## LuO3 in Cmcm, -1% biaxial strain in the (001) plane
HSE06 hybrid DFT results
V/N: 11.5 Å³ per atom

## YSc3Ag4 in P4/mmm
GGA-PBEsol results
V/N: 20.3 Å³ per atom

## Ge2Bi2Te3Se3 in Cm
MACE-MPA-0+D3(BJ) (machine-learned potential) results
V/N: 30.0 Å³ per atom

## Na2Te in P4/nmm
DFT-LDA results
V/N: 27.6 Å³ per atom
expt.: Na2Te (Fm-3m): volume 32.42 Å³/atom (diffraction)

## CdAgBi in P63mc
r2SCAN meta-GGA results
V/N: 25.6 Å³ per atom

## SrYAl4 in F-43m, ε_biax = -1% in the (110) plane
GGA-PBEsol results
V/N: 20.9 Å³ per atom

## Cd2HgSe2Te in Cm
vdW-DF-C09 results
V/N: 30.0 Å³ per atom

## Cs2SiCl5Br in I4mm
GGA-PBEsol results
V/N: 29.8 Å³ per atom